AM05 gives SnRhIrTi (I4̄m2) (remark: doubtful: the average over energy may be far from the value at the Fermi level itself, and can even change the other way) a DOS within ~0.2 eV of EF of 0.457 states/eV per atom and a ⟨vF⟩ of 2.492 10⁵ m/s.
LDA predicts that Nb₂BAs (P6₃/mmc) has a heat of formation of -0.8 eV atom⁻¹.
r²SCAN gives BiLiCl₆ (P312) a heat of formation of -1.0 eV atom⁻¹.
MN12-SX predicts that rock-salt PbSe (Fm3̄m) (+5.4% [001]/[110] shear strain) has a theoretical band gap of 0.7 eV. When unstrained PbSe (Fm-3m) is measured, the band gap is 0.27 eV (powder, diffuse reflectance).
PBEsol gives Na2Al2STeSe2 (C2) a theoretical Eg^dir of 2.617 eV.
SevenNet-l3i5 (machine-learned potential) gives Sn₂HgPb₃S₆ (C2/m) an isotropic shear modulus μ (Hill approximation) of 11.22 GPa, a Young's modulus E in the Hill approximation of 28.37 GPa, a νH of 0.264, an isotropic aggregate VP of 2.357 km s⁻¹, a transverse wave speed cT in a polycrystalline solid of 1.334 km s⁻¹ and a Debye temperature ΘD from the average sound velocity of 146.4 K.
optB88-vdW predicts that WSrBa₂O₆ (Fm3̄m) has a theoretical Eg^dir of 2.755 eV.
PBEsol predicts that MoHf₂C₃ (P3̄m1) has a heat of formation of -0.7 eV atom⁻¹.